Compound; Symmetry; Functional; Volume [A^3/atom]; measured
VSeS; P3m1; r2SCAN meta-GGA; 20.0; -
MgZn2-type Ru2Sc; -; DFT (PBE); 16.4; -
TiCl2F; P42/mmc; r2SCAN+rVV10; 20.2; -
RbLaO2; R-3m; r2SCAN+U; 19.8; volume 19.82 Å³/atom (diffraction)